[MS-B86bl] FeLa₂MgO₆ (C2/m), pressurized to 2 GPa: net magnetic moment μ = 0.20 μ_B/atom
[DFT-HSE06] NiMnBa₂As₂N (P1), parallel spin alignment: net magnetic moment μ = 0.29 μ_B/atom
[r²SCAN+SOC] MnCrHf₂ (Fm3̄m): net magnetic moment μ = 0.69 μ_B/atom
[DFT-PBEsol] Rb₂FeO₄ (rubidium ferrate) (Cmcm), ferromagnetic (001) planes stacked antiferromagnetically: net magnetic moment μ = 0.00 μ_B/atom
[DFT-PBEsol] FeMoTi (Imma), constrained to the ScMoFe lattice: net magnetic moment μ = 0.19 μ_B/atom
[BEEF-vdW] Co₂SmP₂ (I4/mmm), uniaxially strained by -0.8% along [001]: net magnetic moment μ = 1.43 μ_B/atom
[TASK] antifluorite potassium hexachlororhenate(IV) (Fm3̄m) (remark: not the ground state): net magnetic moment μ = 0.33 μ_B/atom
[N12] Zn₂CuV (P4/mmm) (remark: not the ground state): net magnetic moment μ = 0.23 μ_B/atom
[DFT-r2SCAN] BeMnSe₂ (I4̄2d), constrained to the MgBeSe₂ lattice: net magnetic moment μ = 1.25 μ_B/atom
[WC] IrMn (P4/mmm), +2.4% shear strain between [110] and [001]: net magnetic moment μ = 0.00 μ_B/atom
[DFT (LDA)] Ga₃Co₄Cr (P4/mmm), pressurized to 12 GPa: net magnetic moment μ = 0.39 μ_B/atom [measured: CoCr0.25Ga0.75 (alloy) at ambient pressure: saturation moment per atom 0.35 μB (0 K, quenched, bulk magnetic measurements)]
[DFT-r2SCAN] NiGaF6 (R-3), spins ferromagnetic: net magnetic moment μ = 0.38 μ_B/atom
[v2-sregTM] Cr₇S₈ (C2/m), constrained to the Cr₇Se₈ lattice: net magnetic moment μ = 1.64 μ_B/atom
[DFT-PBEsol] Pd₉Fe₂Hf (P4/mmm), -1% equibiaxial strain in (110): net magnetic moment μ = 0.72 μ_B/atom
[LDA+SOC] PtCo₄Fe (P6/mmm): net magnetic moment μ = 1.58 μ_B/atom
[vdW-DF-C09] Cr₂S₂ClI (Pmm2): net magnetic moment μ = 1.00 μ_B/atom
[HISS] Cs2NiF5 (P4/mmm): net magnetic moment μ = 0.00 μ_B/atom
[HISS] Hf2Zr2CrN5 (Immm), spins ferromagnetic: net magnetic moment μ = 0.32 μ_B/atom
[HISS] Ni3Cu (Pmmn): net magnetic moment μ = 0.72 μ_B/atom
[LAK] NaCrHfTe4 (Cm): net magnetic moment μ = 0.43 μ_B/atom
[DFT-PBEsol] CdPt₅Co₄ (P4/mmm): net magnetic moment μ = 0.90 μ_B/atom
[DFT-r2SCAN] FeCr₂ (P3̄m1): net magnetic moment μ = 0.86 μ_B/atom
[LDA (VWN)] InPt₂U (I4/mmm), +2% equibiaxial strain in (001): net magnetic moment μ = 0.00 μ_B/atom
[mTASK] TiGdO₃ (P6₃/mmc) (remark: doubtful): net magnetic moment μ = 1.20 μ_B/atom [measured: TiGdO3 (Pnma): saturation moment per atom 1.2 μB (single crystal, magnetometry)]
[r²SCAN+rVV10] C₁₄H₁₆Cu₂N₈S₄ (P1̄), pressurized to 1.5 GPa: net magnetic moment μ = 0.05 μ_B/atom
[DFT-HSE06] VCuLiF₆ (P312) (remark: doubtful): net magnetic moment μ = 0.11 μ_B/atom
[DFT-r2SCAN] Fe4Ir2GaGe (P-4m2): net magnetic moment μ = 1.40 μ_B/atom
[DFT-r2SCAN] FeCo2Ge4 (C2/m), +2.4% biaxial strain in the (001) plane, other dimensions held: net magnetic moment μ = 0.29 μ_B/atom
[DFT-PBEsol] CsMnVF6 (P312): net magnetic moment μ = 0.78 μ_B/atom
[rev-vdW-DF2] MoCu₂Br₆ (R3̄): net magnetic moment μ = 0.22 μ_B/atom
[r²SCAN+rVV10] CrRu5Si4 (P4/mmm) (remark: not the ground state): net magnetic moment μ = 0.25 μ_B/atom
[rMS-RPBEl] SmAgPb (P63mc): net magnetic moment μ = 1.91 μ_B/atom